## GeP₃RbSiSn (C2/m)
r2SCAN+rVV10 results
V/N: 25.9 Å³ per atom

## Cl₃La₃O₆W (P6₃/m)
r2SCAN+rVV10 results
V/N: 16.0 Å³ per atom
measured: volume 15.98 Å³/atom (293 K, diffraction)

## GaHf₄N₂PbTl (P3m1)
r2SCAN results
V/N: 17.6 Å³ per atom

## AsLaN₂ (P2₁/c)
r2SCAN results
V/N: 16.3 Å³ per atom

## Mg₇Ni₄O₁₇V₄ (P1̄)
HSE06 results
V/N: 9.7 Å³ per atom

## HNpO (R3̄m)
r2SCAN results
V/N: 14.0 Å³ per atom

## Ca₄LiMg₂S₈Y (C2/m)
r2SCAN results
V/N: 21.1 Å³ per atom

## F₁₅LiTiV₂ (P2₁)
r2SCAN+U+rVV10 results
V/N: 11.8 Å³ per atom

## Zr9Ta7N24 (R3)
r2SCAN results
V/N: 12.4 Å³ per atom

## Ca₄O₄SiSn (Pmn2₁)
r2SCAN results
V/N: 18.4 Å³ per atom

## FeRhSn (F4̄3m)
r2SCAN results
V/N: 18.2 Å³ per atom

## ThHfO4 (C2/c)
r2SCAN results
V/N: 13.6 Å³ per atom

## S₃ScY (Cmcm)
r2SCAN results
V/N: 20.7 Å³ per atom

## MgO₄RbSnTl (I4̄)
HSE06 results
V/N: 18.2 Å³ per atom

## AlCuS₆Te₂Zn₆ (Cm)
r2SCAN results
V/N: 21.4 Å³ per atom

## H₆RuZn₂ (R3̄)
r2SCAN results
V/N: 9.3 Å³ per atom

## LiNb₈O₁₀ (Pmmm)
r2SCAN results
V/N: 11.8 Å³ per atom

## AsNiO₇Re (P3̄)
r2SCAN+U+rVV10 results
V/N: 11.9 Å³ per atom

## Al₅GaP₆ (P31m)
r2SCAN+rVV10 results
V/N: 20.4 Å³ per atom

## Th3Au4Sn4 (I-42m)
r2SCAN results
V/N: 28.7 Å³ per atom

## Nd3CuO (Cmcm)
r2SCAN results
V/N: 22.8 Å³ per atom

## As₇Cs₄Cu₁₂O₃₂Rb₈Sb (R3m)
r2SCAN results
V/N: 18.3 Å³ per atom

## FIPbSeSr (P4/nmm)
optB86b-vdW results
V/N: 28.7 Å³ per atom

## Ni₄SiSm (Cmmm)
r2SCAN results
V/N: 13.6 Å³ per atom

## B₄GaMn₄ (Immm)
r2SCAN results
V/N: 9.3 Å³ per atom

## Ba2SiSe4 (Pnma)
r2SCAN+rVV10 results
V/N: 29.6 Å³ per atom

## RbSScTe (R3̄m)
r2SCAN+rVV10 results
V/N: 28.6 Å³ per atom

## PdTe₈Zr₄ (P3̄m1)
r2SCAN results
V/N: 29.0 Å³ per atom

## BaCaTe2 (Fd-3m)
r2SCAN+rVV10 results
V/N: 37.3 Å³ per atom

## Y₂WO₆ (yttrium oxytungstate) (C2/c)
r2SCAN results
V/N: 12.7 Å³ per atom
measured: Y2WO6 (P212121): volume 13.01 Å³/atom (diffraction)

## Sr8Sn8HF31 (P1)
r2SCAN+rVV10 results
V/N: 15.8 Å³ per atom

## Ba₂Sb (I4/mmm)
r2SCAN+rVV10 results
V/N: 42.6 Å³ per atom